NiSbYb half-Heusler, (001) biaxial strain, ε = +1.2%
functional: DFT-PBEsol
atomic volume: 21 Å^3/atom
measured: unstrained NiSbYb (F-43m): volume = 20.23 Å³/atom (diffraction)